orthorhombic VNbS4 (vanadium niobium sulfide) (Cmmm) / GGA-PBE / first-shell Nb bond distance (max.): 2.509 Å
orthorhombic RbCr3TaO9 (rubidium chromium tantalum oxide) (Pmn21) / PBE+U / maximum site-projected spin moment: 2.430 μ_B
monoclinic Mo2CoS4 (molybdenum cobalt sulfide) (C2/m) / GFN1-xTB (tight binding) / volume: 16.0 Å³/atom; vs measured: volume 15.82 Å³/atom (diffraction)
orthorhombic K-Au compound K2Au3 (Immm), +3.6% biaxial strain in the (001) plane / PET-MAD-S 1.6 (machine-learned potential) / volume: 28.5 Å³/atom; vs measured: unstrained K2Au3 (Immm): volume 27.04 Å³/atom (diffraction)
tetragonal Na3Cl2Br (I4/mmm), +3% biaxial strain in the (110) plane, other dimensions held / SevenNet-0 (machine-learned potential) / lowest zone-center optical phonon frequency (negative if imaginary): 54.95 cm⁻¹
monoclinic HfSnSe2Te2 (Pm) / r2SCAN+D3(BJ) / density of electronic states g(E) within roughly 0.2 eV on either side of the Fermi level: 0.182 states/eV per atom
tetragonal Mn3PtC (manganese platinum carbide) (P-4m2) / r²SCAN / formation energy from the elements: -0.37 eV atom⁻¹
monoclinic W2Mo2S7Se (Cm), -1% uniaxial strain along [001] / PBE+D3(BJ) / first-shell S bond distance (max.): 2.409 Å / average transverse strain: 0.180 %
rhombohedral K2CaC2O6 (R-3m), -1% biaxial strain in the (10-10) plane / GGA-PBEsol (remark: without LO-TO splitting) / top zone-centre optical mode: 1425 cm⁻¹; vs measured: unstrained K2CaC2O6 (R-3m): highest zone-centre phonon 1401 cm⁻¹ (Raman spectroscopy)
ε-TaN (P-62m), -1.6% uniaxial strain along [0001] / MACE-MPA-0 (machine-learned potential) / volume: 11.1 Å³/atom; vs measured: unstrained TaN (P-62m): volume 11.34 Å³/atom (diffraction)
tetragonal Na2TaNbO6 (sodium tantalum niobium oxide) (P4/mmm) / RPBE (remark: without LO-TO splitting) / top zone-centre optical mode: 842 cm⁻¹
monoclinic Cr3Se4 (C2/m), +1.6% uniaxial strain along [010], other dimensions held / PET-OMat-S (machine-learned potential) / strain energy per atom: 1.621 meV atom⁻¹ / uniaxial tensile stress (negative in compression): 1.579 GPa
monoclinic Ag3In3GaSb (silver indium gallium antimonide) (Pm) / GGA-PBE / volume: 23.6 Å³/atom
CoNiSi4 (P4/mmm), +1.5% biaxial strain in the (001) plane, other dimensions held / DFT-LDA / density of electronic states g(E) within roughly 0.2 eV on either side of the Fermi level: 0.208 states/eV per atom / strain energy per atom: 6.587 meV atom⁻¹ / average in-plane stress (tensile positive): 5.537 GPa
tetragonal Ni2PCl (P-4m2), +2% biaxial strain in the (001) plane / WC / volume: 15.1 Å³/atom
hexagonal Zr-Cd compound ZrCd2 (P63/mmc) / SevenNet-l3i5 (machine-learned potential) / K0: 93 GPa
tetragonal Mg2CdSn2S5 (magnesium cadmium tin sulfide) (I4/mmm) / GGA-PBE (remark: without LO-TO splitting) / top zone-centre optical mode: 293 cm⁻¹
monoclinic MgZn2SeTe2 (Cm) / GGA-PBEsol / computed bandgap: 0.93 eV
monoclinic GeSi5 (C2/m), +3.6% biaxial strain in the (100) plane / GGA-PBEsol / first-shell Ge bond distance (max.): 2.447 Å / out-of-plane strain ε⊥ for the (100) orientation: -2.509 %
ZrTi4N5 (C2/m), -2% uniaxial strain along [010] / GFN1-xTB (tight binding) / strain energy per atom: 3.378 meV atom⁻¹ / uniaxial tensile stress (negative in compression): -7.060 GPa
CdZn3Te4 (Cm), -0.75% biaxial strain in the (001) plane / Stillinger-Weber (force field) / volume: 29.5 Å³/atom
orthorhombic HfPdSi (hafnium palladium silicide) (Pnma), +2.25% shear strain between [001] and [010] / GGA-PBE / strain energy per atom: 2.549 meV atom⁻¹ / stress in shear: 2.236 GPa
rhombohedral Al2B2N3As (R3m), at 1 GPa / PBE+D3(BJ) / volume: 10.1 Å³/atom
trigonal InGaN2 (indium gallium nitride) (P3m1) / GW (G0W0 from PBE) / computed bandgap: 0.76 eV; vs measured: In0.5Ga0.5N (alloy, wurtzite, P63mc): band gap 1.75 eV (film, 295 K, optical absorption)